formula, symmetry, method, volume [A^3/atom], experiment
ZrNb2N3, Amm2, PET-MAD-S 1.6 (machine-learned potential), 11.4, -
Cs2PtCl5F, I4mm, r²SCAN+SOC, 29.6, -
InAl, Pm, r²SCAN, 21.5, -
Ga4TeSeS2, P3m1, r²SCAN+D3(BJ)-ATM, 24.6, -
CsRbPtI6, F-43m, LDA, 36.3, -
rock-salt LiF, -, PBE, 8.4, volume 8.17 Å³/atom (diffraction)
Mg3ZnO4, Pm-3m, PBE, 9.7, -
gamma-CuBr, F-43m, PET-MAD-S 1.6 (machine-learned potential), 22.5, volume 23.03 Å³/atom (diffraction)
hcp Os, -, PBEsol, 13.9, volume 13.99 Å³/atom (diffraction)
Bi4ZnCdS8, I-4, PET-OMAD-S (machine-learned potential), 25.6, -
Ag2Au, C2/c, PBEsol, 16.7, -
WTaSTe3, Pm, PBEsol, 23.8, -
Ga4PAs2Sb, Pm, PBEsol, 23.4, -
WC-type NbN, -, PBE, 10.9, volume 10.44 Å³/atom (diffraction)
Ge7C, P-43m, LDA, 19.3, -
Al2InB3As6, Cm, PBEsol, 18.8, -